Task: estimate the DFT-r2SCAN result for the lanthanum copper sulfide LaCuS₂ [P2₁/c].
Answer: crystal density 5.33 g cm⁻³, energy relative to competing phases 12 meV per atom and E_coh 5.13 eV/atom
Measurements on it find a density of 5.3 g/cm³ (monoclinic, single crystal, X-ray density).

Task: estimate the DFT-r2SCAN result for V3Mn4Al [Im-3m].
Answer: mean formation energy of a set of vacancies 2.46 eV

Q: What does DFT-r2SCAN give for hcp rhenium [P6₃/mmc]?
A: The atomic volume is 14.7 Å3/atom.
As measured, it has a volume of 14.71 Å³/atom (diffraction).

Task: estimate the DFT-r2SCAN result for the strontium calcium germanide SrCaGe [Pnma].
Answer: atomic volume 30.5 Å3/atom
Measurements on it find a volume of 30.77 Å³/atom (diffraction).

Task: estimate the r²SCAN+rVV10 result for ZnAlPSe [R3m].
Answer: atomic volume 21.3 Å3/atom

Q: What does r²SCAN+rVV10 give for rock-salt calcium selenide [Fm3̄m]?
A: The magnetic moment is 0.00 Bohr magnetons per atom.

Task: estimate the r²SCAN+rVV10 result for the Ba-Zn-Ga compound Ba₂Zn₃Ga₅ [P4̄m2].
Answer: crystal density 6.28 g cm⁻³, energy relative to competing phases 34 meV per atom, E_coh 2.88 eV/atom and N(EF) 0.39 per eV per atom

Task: estimate the r²SCANh result for Cu₃BSe₄ [I4̄2m].
Answer: crystal density 5.81 g cm⁻³ and energy relative to competing phases 0 meV per atom

Q: What does DD-r²SCANH with spin-orbit coupling give for Ag2Ti4O9 [C2/m]?
A: The excess of the smallest direct bandgap over the fundamental bandgap at the DD-r2SCANH level is 0.02 eV.

Task: estimate the DFT-r2SCAN result for the Fe-Co compound Fe₁₁Co₅ [P4/mmm].
Answer: largest atomic magnetic moment 2.92 μ_B, μ0M 2.47 T, unsigned degree of spin polarisation at EF 33 % and energy advantage of parallel spin alignment over the best alternative arrangement 101 meV per magnetic atom

Task: estimate the r²SCAN+rVV10 result for the platinum indium antimonide Pt₂InSb [P6̄m2] (remark: with most of the surface rearranged).
Answer: elongation of the Wulff shape 1.3, flatness of the minimum-surface-energy crystal shape 1, relative area of the most exposed facet family in the Wulff construction 33 %, mean surface energy of the equilibrium morphology 1.32 J m⁻², nanoparticle formation energy (size 5 nm) -0.346 eV/atom and ECS sphericity 0.95

Q: What does r²SCAN+rVV10 give for a neutral Te vacancy in Mg4CdTe5 [I-4] (Te-rich)?
A: The E_f is 3.44 eV.

Task: estimate the DFT-r2SCAN result for NiIr8 [I4/mmm].
Answer: crystal density 21.24 g cm⁻³, energy relative to competing phases 31 meV per atom, E_coh 6.79 eV/atom and N(EF) 1.06 per eV per atom

Task: estimate the DFT-HSE06 result for Ag₁₈CoN₆Se₅O₁₈ [P3].
Answer: theoretical energy gap 0.57 eV

Q: What does DFT-r2SCAN give for a neutral O vacancy in Sm₃SbO₃ [C2/m] (remark: 4f moments left out)?
A: The total magnetic moment difference (cell with one vacancy minus perfect cell) is 0.00 μ_B.

Q: What does DFT-r2SCAN give for the (1 3 1) surface plane of Mg-Zr compound MgZr₈ [Cmcm]?
A: The workfunction is 3.37 eV.

Q: What does DFT-r2SCAN give for the Mn-Co-Ga compound MnCo₅Ga₂ [I4/mmm]?
A: The atomic volume is 11.6 Å3/atom.

Q: What does DFT-r2SCAN give for Zr2GeTe [P63/mmc]?
A: The shear modulus is 47 GPa and the Young's modulus is 120 GPa.

Task: estimate the DFT-HSE06 result for CdAu₂SnSeS₃ [Cm].
Answer: theoretical minimum direct band gap 1.28 eV

Task: estimate the DFT-r2SCAN result for the Sc-Zn-Ga compound Sc₃ZnGa₂ [Cmcm].
Answer: atomic volume 19.4 Å3/atom

Task: estimate the the study of a defect (r²SCAN, against HSE06's band edges) result for an interstitial Au atom in MgB₉N [R3̄m].
Answer: defect formation energy (DFE) with EF at the center of the band gap, under defect-favoring growth conditions 5.60 eV and interstitial E_f at EF = Eg/2 (elemental chemical potential) 5.60 eV

Q: What does DFT-r2SCAN give for ZnBeSi₂N₄ [I4̄]?
A: The energy separation to the next conduction band at the CBM is 0.96 eV, the minimum splitting between the top two valence bands near the VBM is 0.13 eV, the minimum eigenvalue of the hole effective-mass tensor is 1.50 m0, the effective hole mass mh* along the direction of largest mass is 26.25 m0, the energy separation between the VBM and the opposite-spin valence band edge is 0.00 eV and the splitting between the top two valence bands at the VBM is 0.21 eV.

Task: estimate the DFT-r2SCAN result for the tantalum manganese silicide TaMnSi [P6̄2m].
Answer: largest atomic magnetic moment 2.56 μ_B, μ0M 0.00 T, unsigned degree of spin polarisation at EF 0.00 % and energy advantage of parallel spin alignment over the best alternative arrangement -138 meV per magnetic atom

Q: What does r²SCAN+rVV10 give for Cu₂ZnSnTe₂Se₂ (2 0 1̄) [C2]?
A: The surface energy γ is 0.53 J m⁻².

Q: What does DFT-r2SCAN give for the sodium gold silicide NaAu₂Si [Pnma]?
A: The formation energy is -0.28 eV/atom.

Q: What does DFT-HSE06 give for ilmenite CdTiO3 [R-3]?
A: The theoretical minimum direct band gap is 4.75 eV, the crystal density is 5.87 g cm⁻³ and the energy relative to competing phases is -20 meV per atom.
In experiments on it, the density is 5.8 g/cm³ (ilmenite). In experiments on CdTiO3 (R-3), the band gap is 4.0 eV (film, 151.04 nm, UV-Vis transmission).

Task: estimate the DFT-r2SCAN result for the (1 1 0) surface plane of Tb-Ru-Ga compound TbRuGa₃ [Pm3̄m].
Answer: surface energy γ 1.47 J m⁻²

Q: What does the study of adsorption in HSE06+D4 (starting from r²SCAN's structures) give for the (11-1) surface of BeP2 [C2/c]?
A: The O adsorption energy (HSE06+D4) is -0.38 eV, the S adsorption energy (HSE06+D4) is -0.28 eV and the E_ads(O) − E_ads(S) (HSE06+D4) is -0.091 eV.

Q: What does r²SCAN+rVV10 give for ordered Mg₀.₂₅Cd₀.₇₅Te [P4̄m2]?
A: The bulk modulus K is 42 GPa.

Q: What does GW (G0W0 from r²SCAN) give for the potassium palladium oxide K₂PdO₂ [Immm]?
A: The theoretical energy gap is 3.68 eV.

Task: estimate the DFT-r2SCAN result for interstitial C in α-NbO2 [I41/a] (remark: with one O atom pushed out of its site).
Answer: binding energy of a single interstitial C atom -3.98 eV and volume change on inserting one C atom 5.6 Å3

Q: What does a search for surface states (r²SCAN+rVV10) give for the copper magnesium indium telluride CuMgInTe₃ [C222₁] (remark: may differ on a face or cut of like energy)?
A: The theoretical energy range of the band gap covered by surface states is 0.05 eV, the theoretical energy by which filled surface states extend into the bandgap is 0.05 eV and the theoretical extent of unoccupied surface states into the band gap is 0.00 eV.